Computed values

crystal; symmetry; system; experimental value; functional; remark; result
ZrTi₃O₈; C2/m, monoclinic; (001) plane strained biaxially by +2%, remaining dimensions unchanged; -; LDA; -; "⟨d_NN⟩ 1.971 Å; shortest Zr–neighbor distance in the first coordination shell 2.087 Å; longest Zr bond length in the first coordination shell 2.087 Å"
tetragonal barium titanate; P4mm, tetragonal; under biaxial strain of +1.6% in the (100) plane; -; r2SCAN+D3(BJ); -; "energy relative to the unstrained structure 4.618 meV/atom; mean biaxial stress (tension positive) 3.454 GPa"
C15 TaV2; Fd-3m; -; -; WC; -; near-Fermi-level density of states (DOS, window half-width ≈ 0.2 eV) 1.308 states/eV per atom
MgY₂Ge₂; P4/mbm, tetragonal; -; -; rSCAN; -; theoretical band gap 0.00 eV
4H-Si; P63/mmc; +1% biaxial strain in the (11-20) plane; unstrained Si (phase not stated): electron mass = 0.19 m_e (smallest effective mass); PBE; -; electron effective mass m* 0.32 m0
zirconium titanate; Cmmm, orthorhombic; under biaxial strain of -1.6% in the (100) plane; unstrained ZrTiO4 (alloy, Pbcn): band gap = 3.65 eV (diffuse reflectance at room temperature); HSE06; -; theoretical lowest direct bandgap 3.861 eV
ZrTi₃Si₄; Pm, monoclinic; -2.4% [100] uniaxial strain; -; PBEsol; -; "longest Ti bond length in the first coordination shell 2.811 Å; avg. transverse strain ε_T 0.588 %"
MgGeO3; R-3; on the lattice of MgTiO3; -; rigid-ion Morse (force field); -; "G_H 69.32 GPa; E_VRH 177.3 GPa; elastic constant C11 299.1 GPa; elastic constant C12 107.1 GPa; elastic constant C13 45.16 GPa; elastic constant C33 231.8 GPa"
TaNbS₅; Cm, monoclinic; -; -; mBJ; -; electron effective mass m* 0.71 m0
Cd₆S₄SeTe; P3m1, trigonal; -; -; PBEsol; -; "ρ 5.256 g/cm^3; ⟨d_NN⟩ 2.549 Å; cell parameter a 4.213 Å; c-axis lattice parameter 20.75 Å; average of the 4 shortest interatomic distances from the Cd site 2.588 Å"
rhombohedral nickel carbide; -; -; Ni3C (hexagonal, R-3c): formation enthalpy = 36 kJ/mol (298 K); WC; doubtful: it includes the strain energy of another functional's geometry; formation enthalpy 0.03 eV/atom
HgCaSTe; P4/mmm; at 1.5 GPa; -; SevenNet-0 (machine-learned potential); -; atomic volume 27.1 Å^3/atom